## Heusler SnMnRh2
vdW-DF-cx results
volume per atom: 14.9 A^3/atom
lab value: volume = 15.27 Å³/atom (diffraction)

## Lu5Si3 (P63/mcm)
OFR2 results
length of lattice vector a: 8.146 Å
unit-cell parameter c: 6.091 Å
lab value: a = 8.2, c = 6.142 Å (diffraction)

## K3SmGa3B12S12I (P6322), on the r2SCAN structure
PBEsol-1/2 results
remark: 4f levels left out
calculated smallest direct band-gap energy Eg,dir: 3.03 eV
lab value: optical gap = 2.35 eV (diffuse reflectance)

## cerium hexaboride (Pm-3m)
BEEF-vdW results
length of lattice vector a: 4.132 Å
lab value: a = 4.138 Å (cubic)

## rhombohedral antimony tritelluride (R-3m)
PBE0 results
Debye temp.: 132 K
lab value: Debye temperature = 160 K

## Pd2Si (P-62m)
r2SCAN+D3 results
volume per atom: 13.9 A^3/atom
lab value: volume = 13.94 Å³/atom (diffraction)

## Ba2YCu4O8 (Cmmm)
DFT (LDA) results
elastic stiffness constant C33: 210 GPa
elastic stiffness constant C44: 21.0 GPa
elastic stiffness constant C66: 61.7 GPa

## GdRh (Pm-3m)
DFT (PBEsol) results
length of lattice vector a: 3.405 Å
lab value: a = 3.442 Å (CsCl type)

## hcp yttrium
BEEF-vdW results
volume per atom: 32.8 A^3/atom
lab value: volume = 33.01 Å³/atom (diffraction)

## t-sodium tetrathiophosphate
revPBE results
remark: without LO-TO splitting
top zone-centre optical mode: 534 cm⁻¹
lab value: highest zone-centre phonon = 570 cm⁻¹ (powder, 100 K, Raman)

## copper(II) metaborate (I-42d)
r2SCAN+U results
E_f: -2.18 eV per atom

## layered perovskite strontium pyroniobate (Cmc21)
DFT (PBEsol) results
remark: of the electrons alone, at long wavelengths
index of refraction (n): 2.20
refractive index anisotropy (Δn): 0.145
lab value: refractive index = 2.17 (at 589 nm, greatest principal value)